Computed values

When In2Mg [P-3m1] is calculated with r²SCAN, the volume is 24 Å³ per atom. When elpasolite AgBiCl6Cs2 is calculated with r²SCAN, the volume is 32 Å³ per atom. In the lab, it shows a volume of 31.43 Å³/atom (293 K, diffraction). We ran r2SCAN+rVV10 on 2H-MoSeS [P63mc] and found that its volume is 19 Å³ per atom. When BiLuS3 [R3c] is calculated with r2SCAN+D4, the volume is 25 Å³ per atom. When Cl2NbS2 [C2/m] is calculated with r2SCAN+rVV10, the volume is 22 Å³ per atom. When it is measured, the volume is 21.75 Å³/atom (diffraction). We ran r²SCAN on NaCaAs [F-43m] and found that its volume is 28 Å³ per atom. We ran r2SCAN+rVV10 on Cs2AgSbI6 [I4/m] and found that its volume is 42 Å³ per atom. We ran r2SCAN+rVV10 on delafossite AgLuO2 and found that its volume is 15 Å³ per atom.